compound & space group & case & method & remark & result & measured \\
\hline
WMoS₄ & P6̄m2 & - & PBE+D3(BJ) & - & crystal density 6.512 g/cm3; mean nearest-neighbour distance 2.403 angstrom; unit cell dimension a 3.151 angstrom; c lattice constant 12.10 angstrom; mean distance between the sulfur site and the 3 closest atoms 2.403 angstrom & - \\
CoZnO₂ & P3m1 & - & PET-OMat-S (machine-learned potential) & not the ground state & Hill-averaged shear modulus GH 35.23 GPa; Young's modulus (Voigt–Reuss–Hill average) 97.09 GPa; C11 183.3 GPa; C12 119.5 GPa; C13 97.20 GPa; C33 197.2 GPa & - \\
fluorite-type cobalt disilicide & - & - & PBEsol & - & C44 91.59 GPa; isotropic Poisson ratio (VRH) 0.337; longitudinal wave speed cL in a polycrystal 7.565 km/s; aggregate shear-wave velocity VS 3.754 km/s; ΘD (elastic) 539.1 K & C44 = 84 GPa (single crystal, 298 K, ultrasonic), Debye temperature = 510 K \\
B4 zinc monoxide & - & at 2 GPa & r2SCAN & - & theoretical band-gap energy 1.25 eV & ZnO (wurtzite, P63mc) at ambient pressure: band gap = 3.4 eV (300 K) \\
rhombohedral perovskite cesium trichlorogermanate & - & - & r2SCAN & - & theoretical band-gap energy 2.42 eV & - \\
PbFCl-type zirconium oxide sulfide & - & under biaxial strain of +1.5% in the (001) plane, other dimensions fixed & PBEsol & - & me* 0.44 m_e & - \\
MnLi2Sn & Fm-3m & - & LAK & - & density of electronic states g(E) within roughly 0.2 eV on either side of the Fermi level 0.323 states/eV per atom; average band velocity magnitude at EF 6.656 10⁵ m/s; spin polarization P close to the Fermi level -20.53 %; largest local spin magnetic moment μ_spin 4.354 μ_B & - \\
MgIn₂N₂F₂ & F4̄3m & - & r2SCAN & - & volume 14.5 Å³/atom & - \\
Ta₃RuC₂ & P6₃/mmc & - & PBE & - & theoretical band-gap energy 0.00 eV & - \\
Pb₃Cr₂O₆ & R3̄c & - & PBE+U & - & volume 14.8 Å³/atom & - \\
InAlAsSb & R3m & - & PET-OMAD-S (machine-learned potential) & - & volume 28.6 Å³/atom & - \\
Cd₂ZnSe₃ & I4/mmm & - & SevenNet-0 (machine-learned potential) & - & volume 22.4 Å³/atom & - \\
Na2V2O3S3 & R3m & - & PBE & - & volume 14.9 Å³/atom & - \\
In3Al3P3Sb2As & P1 & - & PBE & - & volume 26.7 Å³/atom & - \\
Li2Ga & P-62m & - & rSCAN & - & volume 16.1 Å³/atom & Li2Ga (Cmcm): volume = 15.83 Å³/atom (diffraction) \\
PdCrO₂ & C2/m & under biaxial strain of -2.25% in the (010) plane, other dimensions fixed & PBE & - & magnetization M 0.00 μB per atom & - \\
PdPtSi₂ & Pmn2₁ & ε_biax = +1% in the (001) plane & r2SCAN & - & d_max from Pd to its first coordination shell 2.920 angstrom; strain component in the direction normal to (001) -0.979 % & - \\
SrMnAs₂O₇ & P1̄ & - & PBE+U & - & volume 13.8 Å³/atom & - \\
Cd₅S₄Te & R3m & - & vdW-DF-cx & - & volume 26.8 Å³/atom & - \\
TaWS8 & P422 & - & r2SCAN & - & density of electronic states g(E) within roughly 0.2 eV on either side of the Fermi level 0.220 states/eV per atom & - \\
Ni₃Ag₂Cu₇ & P4̄m2 & - & PET-OMat-S (machine-learned potential) & - & Hill-averaged shear modulus GH 47.21 GPa; Young's modulus (Voigt–Reuss–Hill average) 127.8 GPa; C11 176.4 GPa; C12 131.3 GPa; C13 129.1 GPa; C33 178.3 GPa & - \\
GaAlN2 & Pmn21 & +2.4% uniaxial strain along [100] & HSE06@PBE & - & theoretical band-gap energy 3.99 eV & - \\
LiPSe2 & Cc & - & PET-OMAD-S+D3(BJ) (machine-learned potential) & - & enthalpy of formation -0.54 eV atom⁻¹ & - \\
MnFeCo & I4mm & under +3.38% shear between [100] and [001] & r2SCAN & - & magnetization M 2.51 μB per atom & - \\